crystal, symmetry, case, theory, remark, result, measured
trigonal Zn3CdO4, "P3m1, trigonal", "neutral missing Cd atom, 32 atoms per supercell, pure elements as reference", PBEsol, -, formation energy 4.4 eV, -
alpha-quartz-type GaAsO4, P3121, -, PBEsol, -, volume 14 Å³ per atom, "volume = 13.61 Å³/atom (173 K, diffraction)"
In2Sb2TeSe5, -, atomically thin sheet, HSE06, doubtful: it includes the strain energy of another functional's geometry, energy of mixing from InSbTe3 and InSbSe3 as such sheets 28.24 meV/atom, -
Mn2SbBi, P-6m2, "(11-20) surface, 8.4 Å film", PBE, -, mean distance to the nearest neighbour 2.745 Å; distance between the film's outermost nuclei 6.677 Å; shortest distance between two atoms 2.716 Å, -
WSeTe, -, "neutral W-on-Te antisite in a sheet, under +1.2% of biaxial strain in its plane, 36-atom cell, from the pure elements", r2SCAN+rVV10, doubtful: it includes the strain energy of another functional's geometry, formation energy 5.1 eV, -
orthorhombic antimony telluride, "Pnma, orthorhombic", -, PBE+D3(BJ), -, hole mass (harmonic mean over directions) 1.128 m_e, Sb2Te3 (R-3m): hole mass = 0.34 m_e (300 K)
tetragonal Nb2SrBaO6, "P4/mmm, tetragonal", "neutral Ba antisite on the Nb site, 30 atoms per supercell, pure elements as reference", PBE, doubtful, formation energy 2.6 eV, -
Zn2TiO4, P4322, "Sb substituting for Ti, 1 in 4", LDA, "doubtful: the moment doesn't fit the electron count, so bands are partly filled on this k-mesh", net spin moment of the cell 0.874 μB; largest spin moment on one atom 0.389 μB, -
orthorhombic CaTiO3, Pnma, "(001) surface, 5.3 Å film", PBEsol, -, mean distance to the nearest neighbour 1.931 Å; distance between the film's outermost nuclei 4.475 Å; shortest distance between two atoms 1.768 Å, -
orthorhombic MnP, Pnma, "(100) surface, 7.8 Å film", PBE, -, surface energy 2.4 J/m², -
monoclinic NbTaLu2O8, "P2, monoclinic", -, MACE-MPA-0 (machine-learned potential), -, shear modulus (Hill average) 54.06 GPa; Young's modulus (Hill average) 139.7 GPa; highest zone-centre vibration of the computed cell 777.4 cm⁻¹; energy of mixing from LuTaO4 and LuNbO4 in the P2/c structure 3.765 meV/atom; Poisson's ratio (Hill average) 0.292; longitudinal speed of sound in a polycrystal 4.627 km/s, -
fcc titanium, -, "substitutional Hf dopant, on 1 of 27 sublattice sites", optB86b-vdW, doubtful: it includes the strain energy of another functional's geometry, substitution energy 0.2 eV, -
tetragonal SnGeSe2, "P4/mmm, tetragonal", -, LDA, -, volume 23 Å³ per atom, -
orthorhombic PtIrSi2, "Pmc21, orthorhombic", "(010) face, 18.1 Å thick film", optB88-vdW, doubtful: it includes the strain energy of another functional's geometry, surface energy 2.3 J/m², -
monoclinic Ge3Si3N8, "Pm, monoclinic", "substitutional Al on the Ge site (site 3 of 3), Al doping level: 16.7%", PBE, "doubtful: the moment doesn't fit the electron count, so bands are partly filled on this k-mesh", computed widest gap near the Fermi level 3.075 eV; computed gap between filled and empty levels 0.000 eV, -
orthorhombic Ag2Sr, "Imma, orthorhombic", "(110) face, 4.0 Å thick film", PBEsol, -, density of states within about 0.2 eV of the Fermi level 0.370 states/eV per atom, -
rock-salt yttrium antimonide, "Fm-3m, cubic", "(001) face, 18.3 Å thick film", PET-OMat-S (machine-learned potential), -, surface energy 0.5 J/m², -
trigonal ZrHf2C3, "P-3m1, trigonal", "(10-10) face, 8.6 Å thick film", PBE, -, mean distance to the nearest neighbour 2.196 Å; distance between the film's outermost nuclei 7.190 Å; shortest distance between two atoms 2.129 Å, -
tetragonal FeZrRbAs2, "I-4m2, tetragonal", "(100) face, 6.3 Å thick film", PBEsol, -, density of states within about 0.2 eV of the Fermi level 0.637 states/eV per atom; spin polarisation near the Fermi level -40.54 %; largest spin moment on one atom 2.432 μB, -
C15 Zn2Mg, -, -, PW91, -, density of states within about 0.4 eV of the Fermi level 0.278 states/eV per atom, -
triclinic In4B2As3P3, "P1, triclinic", -, PBE+D4, doubtful: it includes the strain energy of another functional's geometry, formation energy 0.0 eV per atom, -
Li2Co3NbO8, R-3m, "Cd substituting for Co, 1 in 6", PBE, -, lattice constant c 14.42 Å; mean distance from the doped site to its 6 nearest neighbours 2.268 Å; change in volume per atom 6.580 %, -
chalcopyrite silver indium selenide, -, "(110) face, 12.9 Å thick film", PBEsol, -, computed smallest direct gap 0.763 eV, bulk AgInSe2 (I-42d): band gap = 1.18 eV
monoclinic Al4P2AsSb, "Cm, monoclinic", "(010) face, 10.1 Å thick film", r2SCAN+rVV10, -, electron affinity 4.5 eV, -
GaMo2C MAX phase, -, "neutral Mo antisite on the Ga site, cell size N_atoms = 32", PBEsol, -, density of states within about 0.4 eV of the Fermi level 0.625 states/eV per atom, -
tetragonal CuAgTi2, "P4mm, tetragonal", -, r2SCAN+SOC, -, density of states within about 0.2 eV of the Fermi level 0.547 states/eV per atom; mean Fermi velocity 3.933 10⁵ m/s, -
trigonal Zn6S5Se, "P3m1, trigonal", "substitutional Sb on the S site (site 3 of 5), on 1 of 20 sublattice sites", PBE, -, substitution energy 2.9 eV, -
GeBi2Te4, R3m, -, LDA+SOC, doubtful: it includes the strain energy of another functional's geometry, formation energy -0.1 eV per atom, "GeBi2Te4 (alloy, R-3m): formation enthalpy = -114 kJ/mol, or -0.1688 eV/atom (quantitative DTA)"
tetragonal CaSrNa5P3, "I-4m2, tetragonal", "(100) face, 5.0 Å thick film", SevenNet-l3i5 (machine-learned potential), -, surface energy 0.3 J/m², -
tetragonal NiRuSi4, "P4/mmm, tetragonal", -, PET-MAD-S 1.6 (machine-learned potential), -, volume 14 Å³ per atom, -
orthorhombic RuTiO4, "Cmmm, orthorhombic", "(010) face, 13.3 Å thick film", PBE, -, surface energy 0.5 J/m², -
orthorhombic TiGeO4, "Cmmm, orthorhombic", "substitutional Pd on the Ge site, on 1 of 4 sublattice sites", r2SCAN, -, computed widest gap near the Fermi level 1.234 eV; computed gap between filled and empty levels 1.234 eV, -